Calculated properties

We ran revPBE+D3(BJ) on the (100) face of HInO₂ (Pmn2₁) (t_film = 11.7 Å) and found that its computed E_gap is 1.50 eV. In the lab, HInO2 (Pmn21) shows an optical gap of 3.7 eV (at an unstated temperature, by diffuse reflectance, on a powder).
We ran SevenNet-0 (machine-learned potential) on the (100) surface of AuIn4 (C2/m) (6.0 Å film) and found that its surface energy γ is 0.26 J/m^2.
We ran r2SCAN on a neutral native carbon interstitial in Si₅C₃ (P-43m) (supercell of 32 atoms) and found that its net spin magnetization integrated over the cell is 2 Bohr magnetons and its maximum local spin moment is 0.376 Bohr magnetons.
We ran PBE+U on the (100) face of ordered Zr₀.₅Ti₀.₅O₂ (Pmn2₁) (t_film = 7.8 Å) and found that its conduction band minimum below the vacuum level is 2.95 eV.
When ordered Pt₅TlAs₀.₅P₀.₅ (Pmmm) is calculated with LAK, the density of states within about 0.4 eV of the Fermi energy is 0.213 states/eV per atom.
We ran PBEsol on the (111) face of L12 MnNi₃ (t_film = 8.1 Å) and found that its net magnetic moment μ is 1.31 Bohr magnetons per atom.
We ran PBEsol on titanium orthosilicate (TiSiO₄) (C2) and found that its lattice constant a is 9.160 Å, its b-axis lattice constant is 5.189 Å and its c-axis length is 9.151 Å.
When the (110) face of B2 iron rhodium (Pm-3m) (t_film = 4.3 Å) is calculated with optB88-vdW (remark: doubtful: it includes the strain energy of another functional's geometry), the surface energy γ is 2.17 J/m^2.
We ran PBE+D3(BJ) on GaB₃N₃As (Cm) and found that its mean interlayer spacing ⟨d⟩ is 6.638 Å.
We ran PBE+D3(BJ) on a sheet of 1T-SnSe2 (P-3m1) (3 layers) and found that its conduction band minimum below the vacuum level is 5.26 eV. In the lab, SnSe2 (P-3m1) shows an electron affinity of 5.18 eV (n-type).
When Al substituting for Sn (next to 1 C) in Sn2CGe (Cm) (1 in 18) is calculated with revPBE+D3(BJ), the density of states within about 0.4 eV of the Fermi energy is 0.111 states/eV per atom.
When the (110) face of tin (Sn) (Fm-3m) (t_film = 8.5 Å) is calculated with LDA, the computed E_gap is 0.00 eV. Measurements on bulk Sn (α (gray tin), Fd-3m) find a band gap of 0.0 eV (zero-gap).